Computed values

Experimentally, SrAlSiH (P3m1) has a = 4.214, c = 4.952 Å (powder). SrAlSiH (No. 156) was studied in rVV10, where its density equals 3.087 g/cm³, its mean distance to the nearest neighbour equals 2.123 Å, its lattice constant a equals 4.228 Å, its lattice constant c equals 4.994 Å and its mean distance from the Sr site to its 3 nearest neighbours equals 2.500 Å.
RbNaGeAs2 (Ima2) was studied in DFT (PBE), where its density equals 3.325 g/cm³, its mean distance to the nearest neighbour equals 2.782 Å, its lattice constant a equals 6.633 Å, its lattice constant b equals 6.637 Å, its lattice constant c equals 15.02 Å and its mean distance from the Rb site to its 8 nearest neighbours equals 3.641 Å.
TlAlO₂ (No. 227) was studied in DFT (PBEsol), where its density equals 6.813 g/cm³, its mean distance to the nearest neighbour equals 2.130 Å, its lattice constant a equals 8.008 Å and its mean distance from the Tl site to its 20 nearest neighbours equals 3.379 Å.
Within DFT (r2SCAN), GaAl₂B₃Sb₆ (No. 156) is found to have a density of 5.228 g/cm³, a mean distance to the nearest neighbour of 2.407 Å, a lattice constant a of 4.004 Å and a lattice constant c of 20.29 Å.
Experiment gives BaFe2As2 (I4/mmm) a = 3.962, c = 13.017 Å (tetragonal ThCr2Si2-type, powder, 297 K, X-ray diffraction). tetragonal BaFe₂As₂ (No. 139) was studied in DFT (PBE) (remark: doubtful), where its density equals 6.634 g/cm³, its mean distance to the nearest neighbour equals 2.547 Å, its lattice constant a equals 3.972 Å, its lattice constant c equals 12.65 Å and its mean distance from the Ba site to its 20 nearest neighbours equals 3.656 Å.
Within DFT (r2SCAN), Au₃Sn (No. 225) is found to have a density of 15.24 g/cm³, a mean distance to the nearest neighbour of 2.928 Å, a lattice constant a of 6.762 Å and a mean distance from the Sn site to its 8 nearest neighbours of 2.928 Å.
Nb₄Ir₃P₈ (No. 115) was studied in DFT (PBE), where its density equals 8.570 g/cm³, its mean distance to the nearest neighbour equals 2.484 Å, its lattice constant a equals 3.681 Å, its lattice constant c equals 17.10 Å and its mean distance from the Ir site to its first shell of neighbours equals 2.462 Å.
Within DFT (PBE), Ru₂IrNiSi₈ (No. 160) is found to have a density of 6.312 g/cm³, a mean distance to the nearest neighbour of 2.412 Å, a lattice constant a of 3.887 Å, a lattice constant c of 40.87 Å and a mean distance from the Ir site to its 8 nearest neighbours of 2.467 Å.
Mg3Zn3Ga4N8 (C2) was studied in DFT (r2SCAN), where its density equals 5.186 g/cm³, its mean distance to the nearest neighbour equals 1.981 Å, its lattice constant a equals 11.07 Å, its lattice constant b equals 6.797 Å, its lattice constant c equals 5.621 Å and its β of the conventional cell equals 92.24 °.
Within DFT (PBEsol), NiCuSi2 (Pmn21) is found to have a density of 5.886 g/cm³, a mean distance to the nearest neighbour of 2.312 Å, a lattice constant a of 3.470 Å, a lattice constant b of 5.084 Å, a lattice constant c of 5.706 Å and a mean distance from the Ni site to its 10 nearest neighbours of 2.507 Å.
Experimentally, SrCo2As2 (I4/mmm) has a = 3.947, c = 11.773 Å (ThCr2Si2-type body-centred tetragonal, diffraction). Within DFT (PBE), SrCo2As2 (I4/mmm) is found to have a density of 6.425 g/cm³, a mean distance to the nearest neighbour of 2.520 Å, a lattice constant a of 3.977 Å, a lattice constant c of 11.61 Å and a mean distance from the Co site to its 4 nearest neighbours of 2.330 Å.
Within rev-vdW-DF2, TaMoSe4 (P-6m2) is found to have a density of 7.696 g/cm³, a mean distance to the nearest neighbour of 2.573 Å, a lattice constant a of 3.378 Å, a lattice constant c of 12.94 Å and a mean distance from the Se site to its 3 nearest neighbours of 2.573 Å.
PbSn₄Se₅ (No. 139) was studied in DFT (PBEsol), where its density equals 6.718 g/cm³, its mean distance to the nearest neighbour equals 2.962 Å, its lattice constant a equals 4.222 Å, its lattice constant c equals 29.87 Å and its mean distance from the Se site to its 6 nearest neighbours equals 2.986 Å.
Within DFT (PBE), SnAl2 (P-3m1) is found to have a density of 4.568 g/cm³, a mean distance to the nearest neighbour of 2.911 Å, a lattice constant a of 3.182 Å, a lattice constant c of 7.159 Å and a mean distance from the Sn site to its 12 nearest neighbours of 3.149 Å.
As measured, NiF2 (P42/mnm) has a density of 4.7 g/cm³ (298 K) and a = 4.65, c = 3.08 Å (rutile). rutile-type NiF₂ was studied in DFT (r2SCAN), where its density equals 4.853 g/cm³, its mean distance to the nearest neighbour equals 1.991 Å, its lattice constant a equals 4.649 Å, its lattice constant c equals 3.061 Å and its mean distance from the Ni site to its 6 nearest neighbours equals 2.001 Å.
TiHfSi₄ (No. 22) was studied in DFT (PBEsol), where its density equals 6.317 g/cm³, its mean distance to the nearest neighbour equals 2.577 Å, its lattice constant a equals 4.889 Å, its lattice constant b equals 8.369 Å, its lattice constant c equals 8.704 Å and its mean distance from the Hf site to its 10 nearest neighbours equals 2.729 Å.
GaAlBN₃ (No. 20) was studied in DFT (PBE), where its density equals 4.507 g/cm³, its mean distance to the nearest neighbour equals 1.716 Å, its lattice constant a equals 4.293 Å, its lattice constant b equals 12.30 Å, its lattice constant c equals 4.173 Å and its mean distance from the N site to its first shell of neighbours equals 1.625 Å.
Within DFT (r2SCAN), Ge₃C (No. 115) is found to have a density of 5.631 g/cm³, a mean distance to the nearest neighbour of 2.167 Å, a lattice constant a of 3.605 Å, a lattice constant c of 5.216 Å and a mean distance from the C site to its 4 nearest neighbours of 2.103 Å.
Sc₃InN₄ (No. 166) was studied in DFT (PBE), where its density equals 5.348 g/cm³, its mean distance to the nearest neighbour equals 2.267 Å, its lattice constant a equals 3.236 Å, its lattice constant c equals 31.41 Å and its mean distance from the In site to its 6 nearest neighbours equals 2.330 Å.
Eu2Sc2CAs2 (P-6m2) was studied in DFT (PBEsol), where its density equals 5.703 g/cm³, its mean distance to the nearest neighbour equals 2.577 Å, its lattice constant a equals 3.950 Å, its lattice constant c equals 11.98 Å and its mean distance from the Eu site to its 4 nearest neighbours equals 2.834 Å.
Al₈Se₇S (No. 156) was studied in PBE+D3(BJ), where its density equals 3.450 g/cm³, its mean distance to the nearest neighbour equals 2.434 Å, its lattice constant a equals 3.708 Å, its lattice constant c equals 32.37 Å and its mean distance from the Al site to its 4 nearest neighbours equals 2.467 Å.
PbIn (No. 119) was studied in DFT (PBE), where its density equals 8.670 g/cm³, its mean distance to the nearest neighbour equals 3.184 Å, its lattice constant a equals 6.157 Å, its lattice constant c equals 3.254 Å and its mean distance from the In site to its 6 nearest neighbours equals 3.207 Å.
W₄AlNi (No. 166) was studied in DFT (PBEsol), where its density equals 13.57 g/cm³, its mean distance to the nearest neighbour equals 2.549 Å, its lattice constant a equals 3.789 Å, its lattice constant c equals 24.24 Å and its mean distance from the Al site to its 8 nearest neighbours equals 2.677 Å.
Hf3Zr5Si8 (Pm) was studied in DFT (PBE), where its density equals 7.198 g/cm³, its mean distance to the nearest neighbour equals 2.603 Å, its lattice constant a equals 6.972 Å, its lattice constant b equals 3.803 Å, its lattice constant c equals 10.58 Å and its β of the conventional cell equals 90.03 °.